Calculated properties

Calculations on CaAu2GeS2Se2 in C2 (-1.2% biaxial strain in the (100) plane) with HSE06+D3 yield a lattice constant a of 10.89 Å, a lattice constant b of 6.999 Å, a lattice constant c of 6.366 Å, a density of 6.074 g/cm³, a mean distance to the nearest neighbour of 2.370 Å and a shortest distance from Au to its first shell of neighbours of 2.312 Å.
Calculations on Cs<sub>2</sub>Sr<sub>2</sub>PAs in P4mm, no. 99 (-1.5% biaxial strain in the (001) plane) with hybrid DFT (HSE06) yield a lattice constant a of 5.349 Å, a lattice constant c of 8.311 Å, a density of 3.819 g/cm³, a mean distance to the nearest neighbour of 3.251 Å, a shortest distance from Cs to its first shell of neighbours of 3.591 Å and a longest distance from Cs to its first shell of neighbours of 3.619 Å.
With hybrid DFT (HSE06), we obtain for InAlPAs in P3m1, no. 156 (+3% uniaxial strain along [1-100]) a lattice constant a of 4.153 Å, a lattice constant c of 6.701 Å, a density of 4.192 g/cm³, a mean distance to the nearest neighbour of 2.482 Å, a shortest distance from As to its first shell of neighbours of 2.455 Å and a longest distance from As to its first shell of neighbours of 2.587 Å.
Calculations on SrCaIrGaO<sub>6</sub> in Cm, no. 8 (-2% uniaxial strain along [001]) with DFT (r2SCAN) yield a lattice constant a of 9.482 Å, a lattice constant b of 5.518 Å, a lattice constant c of 5.438 Å, a density of 6.920 g/cm³, a mean distance to the nearest neighbour of 2.047 Å and a shortest distance from Sr to its first shell of neighbours of 2.418 Å.
With hybrid DFT (HSE06), we obtain for CaZnSiGeN<sub>4</sub> in I-4, no. 82 (+2% biaxial strain in the (001) plane) a lattice constant a of 4.960 Å, a lattice constant c of 7.747 Å, a density of 4.569 g/cm³, a mean distance to the nearest neighbour of 1.895 Å, a shortest distance from Zn to its first shell of neighbours of 2.179 Å and a longest distance from Zn to its first shell of neighbours of 2.179 Å.
Calculations on Ni<sub>2</sub>MnSb in Pm-3m, no. 221 with DFT (PBEsol) yield a lattice constant a of 6.046 Å, a density of 8.839 g/cm³, a mean distance to the nearest neighbour of 2.523 Å, a shortest distance from Ni to its first shell of neighbours of 2.424 Å and a longest distance from Ni to its first shell of neighbours of 2.812 Å.
Calculations on InGa<sub>3</sub>Se<sub>4</sub>Te<sub>2</sub> in Cm, no. 8 with DFT (r2SCAN) yield a lattice constant a of 13.27 Å, a lattice constant b of 4.056 Å, a lattice constant c of 11.87 Å, a density of 5.123 g/cm³, a mean distance to the nearest neighbour of 2.452 Å and a β of the conventional cell of 114.7 °.
With DFT (r2SCAN), we obtain for Y<sub>6</sub>P<sub>2</sub>SbAs<sub>3</sub> in Cm, no. 8 a lattice constant a of 21.50 Å, a lattice constant b of 4.119 Å, a lattice constant c of 7.157 Å, a density of 5.234 g/cm³, a mean distance to the nearest neighbour of 2.884 Å and a β of the conventional cell of 109.4 °.
Calculations on Cs<sub>4</sub>PtO<sub>4</sub> in C2/m, no. 12 (+3% biaxial strain in the (001) plane) with DFT (r2SCAN) yield a lattice constant a of 10.60 Å, a lattice constant b of 6.915 Å, a lattice constant c of 6.585 Å, a density of 5.740 g/cm³, a mean distance to the nearest neighbour of 2.402 Å and a shortest distance from O to its first shell of neighbours of 1.952 Å.
With DFT (r2SCAN), we obtain for Mo<sub>2</sub>As<sub>3</sub> in C2/m, no. 12 (-2% uniaxial strain along [001]) a lattice constant a of 13.21 Å, a lattice constant b of 3.319 Å, a lattice constant c of 9.470 Å, a density of 8.018 g/cm³, a mean distance to the nearest neighbour of 2.505 Å and a shortest distance from As to its first shell of neighbours of 2.468 Å. Experimentally, Mo2As3 (C2/m) has b = 3.235, c = 9.643 Å (quoted from ICSD 43184, on the paper's own axes).
Calculations on Bi<sub>3</sub>AlO<sub>6</sub> in R3, no. 146 (at 9 GPa) with DFT (r2SCAN) yield a lattice constant a of 5.777 Å, a lattice constant c of 13.36 Å, a density of 9.680 g/cm³, a mean distance to the nearest neighbour of 2.028 Å and a mean distance from the Bi site to its 6 nearest neighbours of 2.354 Å.
With DFT (r2SCAN), we obtain for Pd<sub>6</sub>MnNiS<sub>8</sub> in P2/m, no. 10 (+0.5% uniaxial strain along [100]) a lattice constant a of 6.418 Å, a lattice constant b of 6.601 Å, a lattice constant c of 6.513 Å, a density of 6.075 g/cm³, a mean distance to the nearest neighbour of 2.307 Å and a shortest distance from Ni to its first shell of neighbours of 2.208 Å.
Calculations on ErIrSi<sub>3</sub> in I4mm, no. 107 (-1.6% uniaxial strain along [001]) with DFT (PBEsol) yield a lattice constant a of 4.160 Å, a lattice constant c of 9.640 Å, a density of 8.835 g/cm³, a mean distance to the nearest neighbour of 2.470 Å, a shortest distance from Ir to its first shell of neighbours of 2.301 Å and a longest distance from Ir to its first shell of neighbours of 2.345 Å.
With DFT (r2SCAN), we obtain for TiRhCo2 in P4/mmm a lattice constant a of 3.639 Å, a lattice constant c of 3.664 Å, a density of 9.191 g/cm³ and a mean distance to the nearest neighbour of 2.573 Å.
Calculations on NpRh<sub>2</sub>Ge<sub>2</sub> in I4/mmm, no. 139 (+0.5% biaxial strain in the (110) plane) with DFT (PBEsol) yield a lattice constant a of 4.052 Å, a lattice constant c of 10.48 Å, a density of 11.35 g/cm³, a mean distance to the nearest neighbour of 2.575 Å, a shortest distance from Np to its first shell of neighbours of 3.121 Å and a longest distance from Np to its first shell of neighbours of 3.312 Å.
With DFT (PBEsol), we obtain for MnPdSb<sub>4</sub> in P2/m, no. 10 (spins up-down-up-down) a lattice constant a of 5.830 Å, a lattice constant b of 3.321 Å, a lattice constant c of 6.625 Å, a density of 8.395 g/cm³ and a mean distance to the nearest neighbour of 2.579 Å.